- WTaO4 (No. 113): PET-OMat-S (machine-learned potential) (remark: doubtful: it relaxed to a cell whose proportions differ from the given one's by over 8%; without LO-TO splitting) ω_max(Γ) 789 cm⁻¹
- Bi2O2Te (No. 139): PBEsol formation energy from the elements -0.98 eV atom⁻¹
- Li2AgHF2 (P-3m1), +3% biaxial strain in the (0001) plane: WC (remark: doubtful) N(E) within ~0.2 eV of E_F 0.062 states/eV per atom
- rock-salt TiC (No. 225): LDA formation energy from the elements -0.95 eV atom⁻¹; vs measured: formation enthalpy -185 kJ/mol (NaCl type, 298 K)
- ordered Ba0.5Sr0.5Hf0.5Zr0.5O3 (No. 216), +2% biaxial strain in the (001) plane, other dimensions held: r2SCAN mean nearest-neighbour distance 2.266 angstrom, shortest bond length from Sr to its first coordination sphere 2.969 angstrom, maximum first-shell Sr–neighbour separation r_max 2.999 angstrom
- ordered Mg0.5Zn0.5O (No. 156): GW (G₀W₀@PBE) calculated band gap E_g 3.27 eV; vs measured: Mg0.5Zn0.5O (alloy, P63mc): band gap 4.5 eV (film)
- Cu2ZnPbS4 (No. 82): PET-OMat-S (machine-learned potential) minimum optical phonon frequency ω_min at the Γ point (imaginary modes negative) 72.95 cm⁻¹
- IrCuAl4 (No. 123): LDA N(E) within ~0.2 eV of E_F 0.405 states/eV per atom
- Cs2MoCl3Br3 (No. 160): PET-OMat-S (machine-learned potential) incompressibility 9 GPa
- LiNb2AgO6 (No. 155), +2% uniaxial strain along [0001]: HSE06@PBE calculated band gap E_g 3.29 eV
- ordered Si1.5Ge0.5Ga (No. 22): r2SCAN V/N 16.8 Å^3/atom
- ordered HfSn0.5Si0.5O4 (No. 119), -2% biaxial strain in the (100) plane: PBE mean in-plane stress σ_∥ (positive = tensile) -9.319 GPa
- LaYV2O6 (No. 164), spins ferromagnetic: PBEsol N(E) within ~0.2 eV of E_F 0.450 states/eV per atom, spin polarization near the Fermi level 63.39 %, highest spin moment of any atom 1.279 Bohr magnetons
- Zr3Ta5C8 (No. 166): rSCAN N(E) within ~0.4 eV of E_F 0.263 states/eV per atom
- ordered Mg0.125Cd0.375Zn0.5O (No. 156), +0.5% uniaxial strain along [0001]: PBE V/N 14.0 Å^3/atom
- Ba2SnPbO6 (No. 123): PBEsol (remark: doubtful) N(E) within ~0.2 eV of E_F 0.050 states/eV per atom
- Mo3Ag (No. 223): PET-OMAD-S (machine-learned potential) (remark: without LO-TO splitting) ω_max(Γ) 230 cm⁻¹
- Au4Ni2Pd3Sb3 (No. 156): PBE N(E) within ~0.4 eV of E_F 0.756 states/eV per atom, spin polarization near the Fermi level -24.32 %, highest spin moment of any atom 0.697 Bohr magnetons
- Rb4TiPtBr12 (No. 164), -1.6% biaxial strain in the (0001) plane: PBEsol (remark: doubtful) harmonic mean of the directional hole effective masses 1.154 m0
- TaMoN2 (No. 156): PET-OMAD-S (machine-learned potential) (remark: without LO-TO splitting) ω_max(Γ) 705 cm⁻¹
- PbCuPF (No. 123): PET-MAD-S 1.6 (machine-learned potential) shear modulus (VRH average) 28.84 GPa, E_VRH 75.20 GPa, C11 73.07 GPa, C12 38.63 GPa, C13 33.21 GPa, C33 306.9 GPa
- wurtzite GaAs (No. 186), -2.4% uniaxial strain along [1-100]: SevenNet-0 (machine-learned potential) (remark: without LO-TO splitting) ω_max(Γ) 223 cm⁻¹; vs measured: GaAs (P63mc): highest zone-centre phonon 267 cm⁻¹ (nanostructure, Raman scattering at room temperature)
- PdTe2 (No. 164), at 4 GPa: CHGNet 0.3.0 (machine-learned potential) V/N 23.7 Å^3/atom; vs measured: PdTe2 (P-3m1) at ambient pressure: volume 23.90 Å³/atom (113 K, diffraction)
- Hf7V (No. 187), +1% biaxial strain in the (0001) plane: PBEsol (remark: doubtful) strain perpendicular to the (0001) plane -0.926 %